Computed values

Bi5SbTe6 in P3m1 / SevenNet-0+D3(BJ) (machine-learned potential) / mean atomic volume: 33 Å3/atom
AlB7N8 in P-6m2, at 6 GPa / PBE+D3(BJ) / lattice parameter a: 2.595 Å / unit cell dimension c: 23.94 Å / density: 2.553 g/cm^3 / mean nearest-neighbour distance: 1.498 Å / d_min(N–first shell): 1.498 Å / distance from nitrogen to the furthest atom in its first coordination sphere: 1.498 Å
CdZn3O4 in Amm2 / GW (G0W0@PBE) / computed lowest direct bandgap: 1.146 eV [lab value: CdZn3O4 (alloy, P63mc): band gap = 2.46 eV (film, near-band-edge luminescence)]
BaSr2O3 in P-3m1 / r2SCAN / electron effective mass m*: 0.54 m_0
TaVMoC2 in R3m, +4.5% uniaxial strain along [1-100], other dimensions held / r2SCAN / density of states within about 0.2 eV of the Fermi energy: 0.652 states/eV per atom / strain energy per atom: 30.26 meV per atom / uniaxial stress (tension positive): 18.07 GPa
CdZnCl4, nanosheet, +3% in-plane biaxial strain / PBE / mean nearest-neighbour distance: 2.534 Å / separation of the outermost nuclei along the surface normal: 2.875 Å / d_min(Cd–first shell): 2.661 Å / distance from cadmium to the furthest atom in its first coordination sphere: 2.760 Å
baddeleyite-type TiO2 in P21/c, -0.5% biaxial strain in the (010) plane / PBEsol / electron effective mass m*: 1.62 m_0 [lab value: unstrained TiO2 (anatase, I41/amd): electron mass = 1 m_e (single crystal)]
LaLuO3 in R-3c / r2SCAN / softest optical mode frequency at q = 0 (negative if unstable): -105.6 cm⁻¹